1. KMgNdHg (F-43m): DFT (PBEsol) V/N 31 Å3/atom
2. SnCSi₂O₈ (P3): DFT (PBE) V/N 15 Å3/atom
3. Ga₃Pb₂S₂ (R-3m): DFT-LDA V/N 22 Å3/atom
4. NbMo₄ (I4/mmm): MACE-MPA-0 (machine-learned potential) V/N 17 Å3/atom
5. Ti₄MoN₅ (R-3m), under biaxial strain of +2% in the (0001) plane: PET-OMat-S (machine-learned potential) V/N 10 Å3/atom
6. ordered Cd₀.₅Zn₀.₅O (R3m): DFT (PBEsol) V/N 14 Å3/atom
7. MoTaTe4 (P-6m2): rev-vdW-DF2 V/N 26 Å3/atom
8. Ga₂AlP₃ (I-4m2): r2SCAN+D3(BJ) V/N 20 Å3/atom
9. TiTa (Cmmm), under biaxial strain of +3% in the (001) plane: EAM (force field) V/N 19 Å3/atom
10. Zr₃Si₃N₈ (C2), pressure: 4 GPa: PET-OMAD-S+D3(BJ) (machine-learned potential) V/N 11 Å3/atom
11. Cu2ScAlO4 (C2/m): DFT (PBE) V/N 12 Å3/atom
12. Cs₂LiInCl₆ (P4/mmm), under uniaxial strain of +1.2% in the [110] direction: DFT (PBEsol) V/N 28 Å3/atom [measured: unstrained Cs2LiInCl6 (R-3m): volume 28.02 Å³/atom (diffraction)]
13. La₂CoNi (R3m), pressure: 4 GPa: DFT (PBE) V/N 23 Å3/atom
14. BaPbZr₂O₆ (Amm2), under biaxial strain of +1.5% in the (001) plane: MACE-MPA-0+D3(BJ) (machine-learned potential) V/N 15 Å3/atom
15. W2C (Pbcn), +1.6% uniaxial strain along [001]: r2SCAN meta-GGA V/N 13 Å3/atom
16. In₄GaAlN₆ (Cm), under uniaxial strain of -1% in the [001] direction: revPBE V/N 15 Å3/atom